Calculated properties

hexagonal InRuMg2 (0001) (P6_3/mmc) (12.5 Å thin film) was studied in r2SCAN, where its E_vac − EF equals 3.30 eV. Within PBEsol, rhombohedral Ca3GeN3 (R-3) (remark: doubtful) is found to have an εs of 15.1. The Nb_Ag defect (site 1 of 2) in orthorhombic silver thiophosphate (Ag3PS4) (Pmn2_1) (1 out of 12) was studied in HSE06, where its calculated maximum gap around the Fermi energy equals 1.298 eV and its calculated E_LUMO − E_HOMO equals 1.298 eV. Experimentally, undoped Ag3PS4 (Pmn21) has a band gap of 2.43 eV (powder, diffuse reflectance). monoclinic Pd5Mn (C2/m) was studied in PET-OMat-S (machine-learned potential) (remark: not the ground state), where its V/N equals 15.1 Å3/atom. Within vdW-DF2, Se substituting for N in MgCN2 (R-3m) (1 in 32) (remark: doubtful: it includes the strain energy of another functional's geometry) is found to have a substitutional energy of 5.51 eV. The (001) surface of Sn3AsTe2 (C2/m) (13.1 Å film) was studied in r2SCAN, where its density of states within about 0.2 eV of the Fermi energy equals 0.385 states/eV per atom. Within mBEEF, the Mo_V defect (15-fold site) in rhombohedral Cr7V6 (R-3m) (1 out of 24) (remark: doubtful: it includes the strain energy of another functional's geometry) is found to have a substitutional energy of -0.06 eV. anti-rutile dititanium nitride (101) (10.2 Å thin film) was studied in N12, where its E_vac − EF equals 2.68 eV.